Computed values

1. SrMg(TeO₃)₂ (P2₁/c, no. 14): DFT-r2SCAN density 5.19 g/cm³, energy above competing phases 15 meV/atom, cohesive energy 4.51 eV/atom
2. LiRu₇N (Cmc2₁, no. 36): DFT-r2SCAN magnetic moment 0.0 μB per atom
3. spinel MnIn₂O₄: DFT-r2SCAN largest atomic moment 4.09 μB, magnetisation 0.00 T, lead of parallel spins over the best other order -16 meV per magnetic atom
4. Li2ScZrSb8O15N (C2): DFT-HSE06 calculated band gap 3.1 eV
5. Bi2MnTiO6 (Pc): r2SCAN+U volume 13 Å³ per atom
6. Dy3Ga2Sn3 (P-62m): DFT-r2SCAN phonon-limited resistivity at 300 K along the best direction in r2SCAN 25.76 μΩ cm, ratio of the highest to the lowest resistivity by direction in r2SCAN 1.05, phonon-limited resistivity at 77 K by Ziman's formula in r2SCAN 5.06 μΩ cm, rise of the phonon-limited resistivity with temperature at 300 K in r2SCAN 0.350 % per K, Drude lifetime of the electrons at 300 K in r2SCAN 12.5 fs, plasma energy in r2SCAN 3.83 eV
7. CePtSn (F4̄3m, no. 216): DFT-r2SCAN calculated least direct gap 0.16 eV
8. KTlTa₂O₆ (Fm3̄m, no. 225): DFT-r2SCAN volume 13 Å³ per atom
9. ThNiSn (F4̄3m, no. 216): DFT-r2SCAN density 9.63 g/cm³, energy above competing phases -107 meV/atom, cohesive energy 5.35 eV/atom
10. Mg₂BeTeSe₂ (P3m1, no. 156): r2SCAN+rVV10 formation energy -1.1 eV per atom
11. Mn₂FeO₃ (I4̄m2, no. 119), start: HSE06: spin-polarised G0W0 from HSE06 (with PBEsol+U's spin-orbit coupling added) band gap by G0W0 from HSE06 with spin-orbit coupling 1.17 eV, splitting of the conduction edge between the spins by G0W0 from HSE06 with spin-orbit coupling 0.00 eV, margin from the conduction edge up to the lowest empty d level by G0W0 from HSE06 with spin-orbit coupling 2.50 eV
12. Ni₂OsIr₂(101) surface (C2/m, no. 12), spin-restricted: DFT-r2SCAN surface energy 2.8 J/m²
13. Sr₂InO(OH)₃ (R3m, no. 160), gap: G0W0: the Bethe-Salpeter equation (on r2SCAN's bands) binding energy of the lowest singlet exciton by the Bethe-Salpeter equation 0.604 eV, separation of the first bright exciton from the lowest singlet 0.000 meV, separation of the lowest singlet from the first that isn't dark 0.000 meV, total oscillator strength of the first bright exciton 3.42 per nm³, best-polarised oscillator strength of the first bright exciton 5.1 per nm³, height of the lowest singlet exciton above the lowest triplet 298.5 meV
14. Ca2HgAsP (Cmc21), temperature: 300: Boltzmann equation in PET-MAD, on a structure that the potential relaxed and DFT didn't share of the lattice thermal conductivity that is tunnelling between modes at 300 K by the Boltzmann equation in a learned potential 21.77 %, share of the heat-carrying phonons' scattering that is by four-phonon collisions at 300 K by the Boltzmann equation in a learned potential 15.8 %, free path beyond which half of the heat is carried at 300 K by the Boltzmann equation in a learned potential 2.7 nm, lattice thermal conductivity along a at 300 K by the Boltzmann equation in a learned potential 0.92 W/(m K), lattice thermal conductivity along b at 300 K by the Boltzmann equation in a learned potential 0.54 W/(m K), lattice thermal conductivity along c at 300 K by the Boltzmann equation in a learned potential 0.79 W/(m K)
15. Ag3Sn5P6 (I-43m), temperature: 900, bands: hse06, carriers: electrons, doping: 19: AMSET without the carriers' screening of phonons (r2SCAN's bands fitted to HSE06's, with spin-orbit coupling) Seebeck coefficient with 10¹⁹ electrons per cm³ at 900 K by AMSET -383 μV/K, peak power factor with electrons at 900 K by AMSET 44.4 μW/(cm K²), peak power factor with electrons at 900 K by AMSET along the best axis 44.4 μW/(cm K²), ratio of the best axis's peak power factor with electrons at 900 K by AMSET to the worst axis's at that doping 1.0, peak figure of merit with electrons at 900 K for an assumed lattice 2.11
16. cinnabar HgTe (P3121): DFT-r2SCAN calculated least direct gap 1.11 eV; vs experimental value: HgTe (F-43m): band gap = 0 eV (a semimetal, at an unstated temperature)